Simulation summary

| Formula | Symmetry | System | Functional | Volume [Å³/atom] | observed |
|---|---|---|---|---|---|
| fcc Ti | - | - | WC | 16.8 | Ti (P63/mmc): volume = 17.66 Å³/atom (diffraction) |
| Cd1 Ge1 Li2 Se4 | I-42m | - | PBE | 25.2 | - |
| Ga5Al3Se6S2 | P3m1 | - | SevenNet-0+D3(BJ) (machine-learned potential) | 24.0 | - |
| Ge1 Si2 | P-3m1 | - | PET-OMat-S (machine-learned potential) | 21.4 | - |
| Lu$_2$ScAlO$_6$ (lutetium scandium aluminum oxide) | R3 | - | PBEsol | 11.5 | - |
| As2 In3 P1 | P3m1 | - | LDA | 26.7 | - |
| Pb1 Se1 Te1 Zn1 | P3m1 | - | PET-OMAD-S (machine-learned potential) | 31.6 | - |
| NaInO2 | R-3m | -2% uniaxial strain along [11-20] | MACE-MPA-0 (machine-learned potential) | 12.8 | - |
| H4 K1 N2 Na1 | Pm | at 3 GPa | r2SCAN | 10.3 | - |
| rock-salt ZrN | Fm-3m | +1.5% biaxial strain in the (001) plane | r2SCAN | 12.3 | unstrained ZrN (Fm-3m): volume = 11.99 Å³/atom (diffraction) |
| Co2PtPdSi2 | P-4m2 | - | PBEsol | 13.5 | - |
| Sc$_2$InGaN$_4$ (scandium indium gallium nitride) | Pmmm | - | PET-OMat-S (machine-learned potential) | 11.6 | - |
| Y2In5N7 | R-3m | - | PBEsol | 13.0 | - |
| EuIr$_4$C$_4$ (europium iridium carbide) | P4$_2$/nmc | - | PBE+U | 15.1 | - |
| Bi1 Sb3 Se2 Te4 | Cm | +0.8% biaxial strain in the (001) plane | MACE-MPA-0 (machine-learned potential) | 34.0 | - |
| tetragonal PbTiO3 | P4mm | -2.25% uniaxial strain along [001] | SevenNet-0 (machine-learned potential) | 14.0 | unstrained PbTiO3 (P4mm): volume = 12.62 Å³/atom (298 K, diffraction) |